Calculated properties

HSE06+D3 predicts that SrIn2SiSeS5 (space group P3_1) has a calculated minimum direct band gap of 2.73 eV and a theoretical density of 4.12 g/cm³.

r²SCAN predicts that Ba2PtO2 (space group I4/mmm) has a calculated minimum direct band gap of 1.20 eV.

r2SCAN+rVV10 predicts that Ca2BiI (space group P-6m2) has a calculated minimum direct band gap of 1.00 eV.

HSE06 predicts that SrZnO2 (space group Pnma) has a calculated minimum direct band gap of 3.85 eV and a calculated energy gap including spin-orbit interaction of 3.85 eV. In the lab, SrZnO2 (Pnma) shows a band gap of 3.95 eV (nanostructure, optical absorption edge).

r²SCAN predicts that Ca2CuAlAs2Se (space group P2/m) has a calculated minimum direct band gap of 0.94 eV.

HSE06 gives Ni2SiO4 olivine a calculated minimum direct band gap of 5.17 eV, a theoretical density of 4.90 g/cm³ and a decomposition energy ΔE_d (compound minus competing phases) of -11 meV atom⁻¹. Experimentally, Ni2SiO4 (Pnma) has a density of 4.914 g/cm³ (olivine, X-ray density).

r2SCANh predicts that MoTe (space group P2_13) has a calculated minimum direct band gap of 1.32 eV, a calculated energy gap including spin-orbit interaction of 0.79 eV, a theoretical density of 9.32 g/cm³ and a decomposition energy ΔE_d (compound minus competing phases) of 609 meV atom⁻¹.

HSE06 predicts that Ba6Ga10Al2O23(O2) (space group C2) has a calculated minimum direct band gap of 5.04 eV and a calculated energy gap including spin-orbit interaction of 5.04 eV.